First-principles data

Ti3AlC in P4/mbm by r2SCAN => shear modulus 105 GPa, Young's modulus 260 GPa; vs experiment: Ti3AlC (Pm-3m): shear modulus 83.4 GPa (powder), Young's modulus 208.9 GPa (powder)
La3Zn3Ga2 in Cmcm by r2SCAN => shear modulus 31 GPa, Young's modulus 78 GPa
Ca₃SbN in Pm-3m by r2SCAN => shear modulus 54 GPa, Young's modulus 126 GPa
Ba₃NbO₆ in P1 by r2SCAN => shear modulus 29 GPa, Young's modulus 78 GPa
CaLaCr₂O₆ in Pmn2₁ by r²SCAN+U => shear modulus 92 GPa, Young's modulus 239 GPa
Ti₂PbSi₃ in Pmmn by r2SCAN => shear modulus 54 GPa, Young's modulus 137 GPa
Sc₅Pt₄Hg in R-3m by r2SCAN => shear modulus 35 GPa, Young's modulus 96 GPa
CaFe2O4-type CaCo₂O₄ by r²SCAN+U => shear modulus 134 GPa, Young's modulus 332 GPa
K₂Mn₃Br₈ in R-3m by r²SCAN+U+rVV10 => shear modulus 9 GPa, Young's modulus 24 GPa
CaF₂ in Pnma by r2SCAN => shear modulus 36 GPa, Young's modulus 95 GPa; vs experiment: CaF2 (Fm-3m): Young's modulus 114 GPa (single crystal); CaF2 (phase not stated): shear modulus 43.9 GPa (polycrystal, 195 K, Hill average computed from single-crystal elastic constants)
Cd2OTe in I-42d by r2SCAN => shear modulus 15 GPa, Young's modulus 41 GPa
Y₅Ge₂Bi₂ in Cmce by r²SCAN+rVV10 => shear modulus 37 GPa, Young's modulus 93 GPa
Tm₆Cu₁₆Al₇ in Fm-3m by r2SCAN => shear modulus 64 GPa, Young's modulus 159 GPa
TbCoGa5 in P4/mmm by r2SCAN => shear modulus 63 GPa, Young's modulus 156 GPa
Bi₂O₂(TeO₃) in Aem2 by r2SCAN => shear modulus 28 GPa, Young's modulus 70 GPa
Hf₃C₂O in C2/m by PBEsol => shear modulus 159 GPa, Young's modulus 389 GPa
SrCu₂S₂ in I4₁/amd by r2SCAN => shear modulus 17 GPa, Young's modulus 46 GPa
Sc₂Mg₂Ag in I4/mmm by r2SCAN => shear modulus 31 GPa, Young's modulus 79 GPa
AsTeS2 in P1 by r²SCAN+rVV10 => shear modulus 5 GPa, Young's modulus 13 GPa
CaRuSi in P4/nmm by r2SCAN => shear modulus 48 GPa, Young's modulus 119 GPa
FeCo₅Ga₄ in P4/mmm by r2SCAN => shear modulus 96 GPa, Young's modulus 246 GPa
WZ InP by r²SCAN+rVV10 => shear modulus 33 GPa, Young's modulus 86 GPa; vs experiment: InP (F-43m): shear modulus 33 GPa, Young's modulus 89 GPa
hexagonal La₂O₂S by r²SCAN+rVV10 => shear modulus 54 GPa, Young's modulus 139 GPa
Ca₅Zr₃F₂₂ in P2₁2₁2 by r2SCAN => shear modulus 41 GPa, Young's modulus 108 GPa
NbMo₃ in Immm by r2SCAN => shear modulus 109 GPa, Young's modulus 285 GPa
La₂Zr₂O₇ in C2/m by r2SCAN => shear modulus 22 GPa, Young's modulus 62 GPa; vs experiment: La2Zr2O7 (Fd-3m): Young's modulus 236.2 GPa (polycrystal, 95.5% dense, pulse-echo); La2Zr2O7 (pyrochlore, Fd-3m): shear modulus 94.2 GPa (ceramic, 298 K, fully dense value, ultrasonic pulse-echo)
AgMg₂InS₄ in Pmn2₁ by r2SCAN => shear modulus 18 GPa, Young's modulus 48 GPa
TiGeO₄ in Cmmm by r²SCAN+rVV10 => shear modulus 133 GPa, Young's modulus 339 GPa
trirutile-type NiSb₂O₆ by r2SCAN => shear modulus 102 GPa, Young's modulus 263 GPa
Y2VO4(AsO4) in I-4m2 by r²SCAN+U => shear modulus 56 GPa, Young's modulus 148 GPa
Tm₂C₂Te in C2/m by r²SCAN+rVV10 => shear modulus 47 GPa, Young's modulus 120 GPa
GdB in Cmcm by r2SCAN => shear modulus 39 GPa, Young's modulus 97 GPa